According to BEEF-vdW, RhCo3Ag2 (Amm2) (remark: doubtful: it includes the strain energy of another functional's geometry) has a formation energy of 0.36 eV/atom. According to DFT (PBEsol), HfFeBC (P4/nmm) (ε_biax = +1.5% in the (001) plane) (remark: not the ground state) has a strain normal to the (001) plane of -0.807 %. At the PET-OMat-S (machine-learned potential) level, MnNi2Al4 (R-3m) (remark: without LO-TO splitting) shows a highest zone-center phonon of 359 cm-1. At the r2SCAN meta-GGA level, Ti4CoAl3 (Cm) (ε_biax = +0.5% in the (001) plane) shows a longest distance from Al to its first shell of neighbours of 3.229 Å and a strain normal to the (001) plane of -0.507 %. At the vdW-DF-C09 level, TaCdI4 (C2/m) (remark: doubtful: the cells may be in different spin or electronic states, so their differences needn't come from the stated change) shows a formation energy of -0.63 eV/atom. At the vdW-DF2 level, GaSF (P3m1) (pressurized to 2 GPa) shows a hole mass (harmonic mean over directions) of 1.686 m_e. According to GW (G₀W₀@HSE06), rocksalt strontium oxide (Fm-3m) has a theoretical smallest direct gap of 5.779 eV. In the lab, it shows a smallest direct gap of 5.79 eV (at X, at an unstated temperature, by optical measurements, on a single crystal). According to HSE06 hybrid DFT, CaHfO3 (R-3) has an electron effective mass of 0.49 m_e. According to HSE06+D3(BJ), 2H-tantalum ditelluride has a formation energy of -0.43 eV/atom. At the PET-OMAD-S (machine-learned potential) level, Cu2Ag3Sn (Cmmm) (remark: doubtful: it relaxed to a cell whose proportions differ from the given one's by over 8%) shows a lowest optical phonon at the zone centre (negative if imaginary) of 78.56 cm⁻¹. According to HSE06 hybrid DFT, Hf2TiPd4P4 (Pm) (in the unit cell of Hf2TiPd4As4) has a theoretical band gap of 0.00 eV. According to PBEsol+DMFT, LuNi4Cu3O12 (Im-3) has a largest lasting moment of a d shell in the paramagnet of 0.403 μB, a largest instantaneous moment of a d shell of 1.314 μB and a mass enhancement of the quasiparticles of 1.829. According to PBEsol+DMFT, Y3CoTe (P21/m) ([010]–[100] shear strain: +4.5%) has a largest lasting moment of a d shell in the paramagnet of 0.160 μB, a largest instantaneous moment of a d shell of 1.450 μB and a mass enhancement of the quasiparticles of 1.103. According to r2SCAN meta-GGA, VPd3 (P63/mmc) has a lowest optical phonon at the zone centre (negative if imaginary) of 64.64 cm⁻¹. According to PET-OMat-S (machine-learned potential), Ag2Co5Cu (Cmmm) has a shear modulus (Hill average) of 49.80 GPa, a Young's modulus (Hill average) of 134.8 GPa, a Poisson's ratio (Hill average) of 0.353, a longitudinal speed of sound in a polycrystal of 4.848 km/s, a transverse speed of sound in a polycrystal of 2.309 km/s and an elastic Debye temperature of 330.9 K. According to HSE03, WPd3Cu2 (P4/mmm) (ε_biax = -2% in the (001) plane) has a theoretical band gap of 0.00 eV. According to PET-OMAD-S (machine-learned potential), SrCaPd2Al4Si2 (C2) has a volume of 18.7 Å³/atom. At the DFT-LDA level, MoSTe (P63mc) shows a volume of 20.0 Å³/atom. According to r²SCAN+rVV10, CdClI (P21/m) has a bulk modulus of 18 GPa. At the DFT (PBEsol) level, Cs5AuO2Se (P4/mmm) shows an extinction coefficient at 193 nm of 0.841. According to r2SCAN meta-GGA, AgGaSeSO8 (C2/m) (ordered C2/m structure with 0% unlike-atom pairs) has a volume of 12.8 Å³/atom. At the PET-MAD-S 1.6 (machine-learned potential) level, InGa3PBi3 (Pmm2) shows a lowest optical phonon at the zone centre (negative if imaginary) of 34.22 cm⁻¹. According to HSE06 hybrid DFT, In3AlGaP2As3 (Pm) (-2.4% uniaxial strain along [001], other dimensions held) has a mean distance to the nearest neighbour of 2.473 Å, a shortest distance from Al to its first shell of neighbours of 2.412 Å and a longest distance from Al to its first shell of neighbours of 2.492 Å. According to HSE06 hybrid DFT, Hf4Co2Cu (R-3m) has a density of states within about 0.2 eV of the Fermi level of 0.535 states/eV per atom.